Computed values

HSE06 run on monoclinic RbPb2Cl5 (P21/c, monoclinic) finished: lattice constant a = 9.040 Å, lattice constant b = 8.250 Å, lattice constant c = 12.730 Å, cell angle β = 90.49 degrees
optB86b-vdW run on hcp Tm (P63/mmc) finished: lattice constant a = 3.515 Å, lattice constant c = 5.457 Å [measured: a = 3.53, c = 5.575 Å (hexagonal)]
PBE run on LaNi (Cmcm) finished: lattice constant a = 3.864 Å, lattice constant b = 10.930 Å, lattice constant c = 4.369 Å [measured: a = 3.907, b = 10.81, c = 4.396 Å (on the paper's own axes)]
LAK run on cubic CeOs4P12 (Im-3, cubic) finished: lattice constant a = 8.123 Å [measured: a = 8.075 Å (skutterudite)]
vdW-DF3-opt2 run on orthorhombic ZrPd (Cmcm, orthorhombic) finished: lattice constant a = 3.353 Å, lattice constant b = 10.342 Å, lattice constant c = 4.345 Å
PBE+D3 run on B2 LaMg (Pm-3m) finished: lattice constant a = 3.901 Å [measured: a = 3.965 Å (CsCl type, 298 K)]
vdW-DF3-opt2 run on tetragonal Re2Al (I4/mmm, tetragonal) finished: lattice constant a = 2.984 Å, lattice constant c = 9.614 Å [measured: a = 2.98, c = 9.58 Å (powder)]
PBE+D3 run on cubic CaB6 (Pm-3m, cubic) finished: lattice constant a = 4.115 Å [measured: a = 4.15 Å (CaB6 type (D21))]
HSEsol run on orthorhombic Ruddlesden–Popper La4Ni3O10 (Cmce, orthorhombic) finished: lattice constant a = 5.350 Å, lattice constant b = 27.574 Å, lattice constant c = 5.440 Å [measured: a = 5.413, b = 27.96, c = 5.462 Å (diffraction, on the paper's own axes)]
HSEsol run on cadmoindite (CdIn2S4) finished: lattice constant a = 10.802 Å [measured: a = 10.797 Å (diffraction)]
AM05 run on monoclinic Gd(NO3)(OH)2 (P21, monoclinic) finished: lattice constant a = 6.390 Å, lattice constant b = 3.711 Å, lattice constant c = 7.800 Å, cell angle β = 95.47 degrees
rVV10 run on matlockite-type BiOI finished: lattice constant a = 4.060 Å, lattice constant c = 9.308 Å [measured: a = 3.999, c = 9.167 Å (powder XRD)]
r2SCAN+U run on rock-salt SmTe, 4f electrons treated as valence finished: lattice constant a = 6.650 Å [measured: a = 6.601 Å (NaCl type)]
r2SCAN run on β-Ag8SnSe6 (remark: it relaxed far from the starting structure) finished: lattice constant a = 8.057 Å, lattice constant b = 7.843 Å, lattice constant c = 11.028 Å [measured: a = 11.07 Å (β', 298 K, on the paper's own axes)]
AM05 run on tetragonal BaCuSeF (P4/nmm, tetragonal) finished: lattice constant a = 4.182 Å, lattice constant c = 9.089 Å [measured: a = 4.239, c = 9.122 Å]
SCAN run on thenardite-type Ag2SO4 finished: lattice constant a = 5.521 Å, lattice constant b = 11.010 Å, lattice constant c = 12.481 Å [measured: a = 5.796, b = 10.224, c = 12.667 Å (diffraction, on the paper's own axes)]